First-principles data

* InBN2 (space group No. 156): GGA-PBE (remark: doubtful) direction-averaged optical dielectric constant 8.578, isotropically averaged refractive index n(λ → ∞) 2.929
* bcc Sb: r2SCAN meta-GGA theoretical electronic band gap 0.00 eV [measured: Sb (amorphous): band gap 0.1 eV]
* ordered Hf0.5Zr0.5O2 (space group No. 88), (110) surface plane, 3.6 Å film: HSE06@PBE electron affinity χ 1.81 eV
* TiMoS2Te2 (space group No. 156), Sc substitutional on Ti, 1 in 4: rev-vdW-DF2 density of electronic states g(E) within roughly 0.4 eV on either side of the Fermi level 0.390 states/eV per atom
* NbMo, film, in (010) orientation,, about 9 Å thick ({110} on the underlying cubic axes), with Re for the outermost Mo: RPBE work function Φ 4.41 eV
* ordered In0.2Ga0.8N (space group No. 82), P substitutional on N (next to 4 Ga), 1 in 15: r2SCAN meta-GGA energy of substitution 1.53 eV
* Tl3AsSe3 (space group No. 160), (11-20) surface plane, 14.7 Å film: WC theoretical electronic band gap 0.87 eV [measured: bulk Tl3AsSe3 (R3m): band gap 1.3 eV]
* ordered GaP0.5As0.5 (space group No. 31), (100) surface plane, 7.9 Å film: HSE06@PBE ionization potential (IP) 5.73 eV
* HfTiGe2Si2 (space group C2), (100) surface, 6.6 Å film: GGA-PBE surface energy 1.54 J/m²
* Lu4SO5 (space group No. 5): GGA-PBEsol isotropic shear modulus μ (Hill approximation) 44.62 GPa, aggregate Young's modulus Y (VRH) 118.6 GPa, highest phonon frequency at q = 0 for the cell used in the calculation 593.3 1/cm, energy relative to the composition-weighted average of Lu2S3 and Lu2O3 in their R-3c forms 74.81 meV/atom, Poisson's ratio (Voigt–Reuss–Hill average) 0.329, polycrystalline longitudinal sound velocity 4.398 km s⁻¹
* Ti2ZrNbSi8 (space group No. 8): GGA-PBE density of electronic states g(E) within roughly 0.4 eV on either side of the Fermi level 0.345 states/eV per atom
* ordered Mg0.75Zn0.25O (space group No. 12): HSE06 hybrid DFT theoretical electronic band gap 5.07 eV
* GeSi5 (space group No. 12), P substitutional on Si (site 2 of 5), 1 in 30: GGA-PBEsol unit-cell parameter a 14.27 Å, b lattice parameter 3.854 Å, lattice parameter c 9.191 Å, average nearest-neighbor distance at the 4-coordinate dopant site 2.354 Å, relative change in mean atomic volume -0.577 %
* KNa4Ba (space group No. 187): SCAN density of electronic states g(E) within roughly 0.4 eV on either side of the Fermi level 0.717 states/eV per atom
* TiNb2CN2 (space group No. 44): PET-MAD-S 1.6 (machine-learned potential) formation energy per atom -1.26 eV atom⁻¹
* W2CuAl5 (space group P4/mmm), neutral Al-on-Cu antisite, 32-atom cell: r2SCAN meta-GGA avg. 1NN radial relaxation around the defect (+ outward, − inward) 0.022 Å, maximum host-atom displacement 0.062 Å
* Sc2Se2Te (space group No. 166), 2D sheet, 1 layer: rVV10 ionization potential (IP) 5.77 eV
* orthorhombic SiP2 (space group No. 55), 2D sheet, 1 layer: r²SCAN+D3(BJ) electron affinity χ 4.14 eV
* TiPdGe (space group P-62m), (10-10) surface, 9.6 Å film: GGA-PBE surface energy 1.71 J/m²
* ordered In0.5Ga0.5P (space group No. 156), neutral In self-interstitial, 32-atom cell, from the pure elements: AM05 (remark: doubtful: it includes the strain energy of another functional's geometry) ΔE_f 3.18 eV
* CuSnO2 (space group No. 99): PBE+D3(BJ) unit-cell parameter a 3.864 Å, lattice parameter c 4.015 Å, theoretical density 5.935 g/cm³, nearest-neighbor distance averaged over all atoms 2.037 Å, mean interlayer d-spacing 4.014 Å
* gray tin (Sn), substitutional Ga, 1 in 32: PET-OMat-S (machine-learned potential) energy of substitution -0.05 eV
* Th2S3-type Ti2O3 (space group No. 62): GGA-PBEsol unit-cell parameter a 7.781 Å, b lattice parameter 2.818 Å, lattice parameter c 8.080 Å, theoretical density 5.388 g/cm³, nearest-neighbor distance averaged over all atoms 2.032 Å, min. internuclear distance 1.986 Å [measured: a = 7.825, b = 2.851, c = 8.097 Å (powder, X-ray diffraction, on the paper's own axes); Ti2O3 (hexagonal, R-3c): density 4.6 g/cm³ (theoretical density)]
* ZrCl3 (space group P63/mcm), neutral Zr vacancy, 24-atom cell, Zr-rich: DFT-LDA (remark: doubtful: it includes the strain energy of another functional's geometry) ΔE_f 1.65 eV